| crystal | symmetry | system | method | remark | result | experimental value |
|---|---|---|---|---|---|---|
| In2YAlN4 | Pm, No. 6 | - | GGA-PBEsol | - | mass density 5.683 g/cm^3; mean nearest-neighbor separation 2.036 Å; a 5.944 Å; lattice constant b 3.454 Å; cell parameter along the c axis 6.078 Å; ∠(a, c) of the conventional cell 109.9 ° | - |
| fluorite hafnium dioxide | - | - | GGA-PBEsol | - | mass density 10.88 g/cm^3; a 5.047 Å; average nearest-neighbor distance at the 8-coordinate Hf site 2.185 Å | density 10.43 g/cm³ (cubic), a = 5.1 Å (CaF2 type (C1)) |
| Sb2MnFeO6 | R3, No. 146 | - | GGA-PBE | not the ground state | mass density 5.719 g/cm^3; mean nearest-neighbor separation 1.969 Å; a 5.629 Å; cell parameter along the c axis 14.29 Å; average nearest-neighbor distance at the 6-coordinate Sb site 2.486 Å | - |
| Ge2SSe | Amm2, No. 38 | - | r2SCAN+rVV10 | - | mass density 4.982 g/cm^3; mean nearest-neighbor separation 2.421 Å; a 3.933 Å; lattice constant b 3.934 Å; cell parameter along the c axis 11.04 Å; average nearest-neighbor distance at the 5-coordinate Ge site 2.710 Å | - |
| WSi2 | P6/mmm | - | GGA-PBE | - | mass density 9.409 g/cm^3; mean nearest-neighbor separation 2.536 Å; a 4.343 Å; cell parameter along the c axis 2.593 Å; minimum pair distance r_min around W sites 2.593 Å | WSi2 (MoSi2 type (C11b), I4/mmm): density 9.75 g/cm³ (X-ray density) |
| Ba2CaSn3O9 | Amm2, No. 38 | - | GGA-PBE | - | mass density 6.373 g/cm^3; mean nearest-neighbor separation 2.207 Å; a 4.132 Å; lattice constant b 5.855 Å; cell parameter along the c axis 17.55 Å; d_avg (Sn site to first-shell neighbours) 2.065 Å | - |
| AlWN2 | P-6m2 | - | r²SCAN | - | mass density 10.38 g/cm^3; mean nearest-neighbor separation 2.122 Å; a 2.833 Å; cell parameter along the c axis 16.49 Å; average nearest-neighbor distance at the 6-coordinate Al site 2.090 Å | - |
| KScTi2O6 | P4/mmm, No. 123 | - | r²SCAN | - | mass density 4.069 g/cm^3; mean nearest-neighbor separation 2.057 Å; a 3.844 Å; cell parameter along the c axis 7.617 Å; average nearest-neighbor distance at the 6-coordinate Ti site 1.929 Å | - |
| NbTi5C2N2 | C2, No. 5 | - | r²SCAN | - | mass density 5.425 g/cm^3; mean nearest-neighbor separation 2.099 Å; a 9.106 Å; lattice constant b 5.290 Å; cell parameter along the c axis 5.761 Å; ∠(a, c) of the conventional cell 122.0 ° | - |
| Nb4AsP3 | Cc, No. 9 | Cc order with 50% unlike pairs | GGA-PBE | - | mass density 6.834 g/cm^3; mean nearest-neighbor separation 2.548 Å; a 9.550 Å; lattice constant b 9.550 Å; cell parameter along the c axis 6.226 Å; ∠(a, c) of the conventional cell 112.6 ° | - |
| CaSnO2S | P4/mmm, No. 123 | - | GGA-PBEsol | - | mass density 4.489 g/cm^3; mean nearest-neighbor separation 2.286 Å; a 4.026 Å; cell parameter along the c axis 5.086 Å; average nearest-neighbor distance at the 12-coordinate Ca site 3.111 Å | - |
| GeSc4Te7 | P-3m1 | - | rev-vdW-DF2 | - | mass density 5.428 g/cm^3; mean nearest-neighbor separation 2.887 Å; a 4.129 Å; average nearest-neighbor distance at the 6-coordinate Sc site 2.942 Å | - |
| spinel cadmium aluminum sulfide | - | - | GGA-PBEsol | - | mass density 3.631 g/cm^3; mean nearest-neighbor separation 2.433 Å; a 10.25 Å; average nearest-neighbor distance at the 6-coordinate Al site 2.426 Å | density 3.65 g/cm³ (spinel, metastable high-pressure phase, X-ray density), a = 10.24 Å (spinel, metastable high-pressure phase) |
| BSb | P-6m2 | - | rev-vdW-DF2 | - | mass density 4.816 g/cm^3; mean nearest-neighbor separation 2.157 Å; a 3.736 Å; average nearest-neighbor distance at the 3-coordinate Sb site 2.157 Å | - |
| Pb4As2O | I4/mmm, No. 139 | - | GGA-PBEsol | - | mass density 9.320 g/cm^3; mean nearest-neighbor separation 2.637 Å; a 4.782 Å; cell parameter along the c axis 15.50 Å; average nearest-neighbor distance at the 2-coordinate Pb site 2.607 Å | - |
| Heusler MnNi2Sn | Fm-3m | - | GGA-PBEsol | - | mass density 9.127 g/cm^3; mean nearest-neighbor separation 2.581 Å; a 5.961 Å; average nearest-neighbor distance at the 8-coordinate Sn site 2.581 Å | a = 6.059 Å (D0_3) |
| PbSi | I-4m2, No. 119 | - | GGA-PBE | - | mass density 7.924 g/cm^3; mean nearest-neighbor separation 2.907 Å; a 5.598 Å; cell parameter along the c axis 3.147 Å; average nearest-neighbor distance at the 6-coordinate Si site 2.987 Å | - |
| Au8S | F-43m, No. 216 | - | GGA-PBEsol | - | mass density 15.28 g/cm^3; mean nearest-neighbor separation 2.594 Å; a 8.874 Å; minimum pair distance r_min around Au sites 2.213 Å | - |
| SiSnO4 | P-4m2, No. 115 | - | GGA-PBEsol | - | mass density 5.517 g/cm^3; mean nearest-neighbor separation 1.840 Å; a 3.219 Å; average nearest-neighbor distance at the 4-coordinate Si site 1.744 Å | - |
| Ca4P2O | I4/mmm | - | GGA-PBEsol | - | mass density 2.680 g/cm^3; mean nearest-neighbor separation 2.504 Å; a 4.451 Å; cell parameter along the c axis 14.90 Å; average nearest-neighbor distance at the 9-coordinate P site 3.074 Å | a = 4.497 Å |
| B2 CoFe | Pm-3m, No. 221 | +2.4% uniaxial strain along [001] | GGA-PBE | - | mass density 8.176 g/cm^3; mean nearest-neighbor separation 2.475 Å; minimum first-shell distance around Fe 2.475 Å; maximum first-shell bond length around iron 2.475 Å; average lateral strain -0.842 % | unstrained CoFe (wairauite, Pm-3m): density 8.23 g/cm³ (calculated from X-ray cell) |
| K2SnCl6 (potassium hexachlorostannate(IV)) | P2_1/c, No. 14 | - | GGA-PBEsol | - | mass density 2.725 g/cm^3; mean nearest-neighbor separation 2.604 Å; a 7.012 Å; lattice constant b 7.189 Å; cell parameter along the c axis 12.08 Å; ∠(a, c) of the conventional cell 125.0 ° | a = 6.983, b = 7.012 Å (40 K, neutron powder diffraction, on the paper's own axes); K2SnCl6 (cubic, Fm-3m): density 2.71 g/cm³ |
| hexagonal close-packed metallic lithium | - | - | GGA-PBEsol | - | mass density 0.575 g/cm^3; mean nearest-neighbor separation 3.047 Å; a 3.052 Å; cell parameter along the c axis 4.972 Å; minimum pair distance r_min around Li sites 3.047 Å | density 0.544 g/cm³ (hcp, 78 K, X-ray diffraction), a = 3.111 Å (alpha, hcp (Mg type), below 72 K) |
| S (sulphur) | C2/m, No. 12 | - | PBE+D3(BJ) | - | mass density 3.116 g/cm^3; mean nearest-neighbor separation 2.357 Å; a 6.322 Å; lattice constant b 3.463 Å; cell parameter along the c axis 4.694 Å; ∠(a, c) of the conventional cell 93.93 ° | S (orthorhombic, Fddd): density 2.09 g/cm³ (293 K) |
| LiRuZn2 | Fm-3m, No. 225 | - | GGA-PBE | - | mass density 7.245 g/cm^3; mean nearest-neighbor separation 2.610 Å; a 6.027 Å; average nearest-neighbor distance at the 8-coordinate Zn site 2.610 Å | - |
| cotunnite-type thorium(IV) sulfide | - | - | r²SCAN | - | mass density 7.242 g/cm^3; mean nearest-neighbor separation 2.851 Å; a 7.288 Å; lattice constant b 4.310 Å; cell parameter along the c axis 8.647 Å; d_avg (S site to first-shell neighbours) 3.258 Å | density 7.3 g/cm³ (pycnometry), a = 7.267, b = 4.273, c = 8.615 Å (diffraction, on the paper's own axes) |
| beta-TiPt | - | - | GGA-PBEsol | - | mass density 13.04 g/cm^3; mean nearest-neighbor separation 2.719 Å; a 3.140 Å; average nearest-neighbor distance at the 8-coordinate Ti site 2.719 Å | a = 3.192 Å (diffraction) |
| beta-brass (CuZn) | - | - | GGA-PBE | - | mass density 8.187 g/cm^3; mean nearest-neighbor separation 2.570 Å; a 2.968 Å; average nearest-neighbor distance at the 8-coordinate Cu site 2.570 Å | density 8.32 g/cm³ (zhanghengite, calculated from X-ray cell), a = 2.94 Å (β', B2, phase below 450 °C) |
| BiTi2SbO6 | Cm, No. 8 | - | GGA-PBE | - | mass density 6.176 g/cm^3; mean nearest-neighbor separation 1.984 Å; a 5.446 Å; lattice constant b 5.475 Å; cell parameter along the c axis 9.428 Å; ∠(a, c) of the conventional cell 91.81 ° | - |
| KSbCrO3 | Imm2, No. 44 | - | GGA-PBEsol | - | mass density 4.947 g/cm^3; mean nearest-neighbor separation 1.996 Å; a 3.640 Å; lattice constant b 3.908 Å; cell parameter along the c axis 12.31 Å; average nearest-neighbor distance at the 7-coordinate Sb site 2.629 Å | - |
| Y2BiNbO7 | Imma, No. 74 | - | GGA-PBE | - | mass density 6.338 g/cm^3; mean nearest-neighbor separation 2.123 Å; a 7.471 Å; lattice constant b 7.661 Å; cell parameter along the c axis 10.83 Å; average nearest-neighbor distance at the 6-coordinate Nb site 1.982 Å | - |
| SnHfSi2O8 | P3m1, No. 156 | - | GGA-PBEsol | - | mass density 3.010 g/cm^3; mean nearest-neighbor separation 1.732 Å; a 5.528 Å; cell parameter along the c axis 10.03 Å; average nearest-neighbor distance at the 4-coordinate Hf site 1.898 Å | - |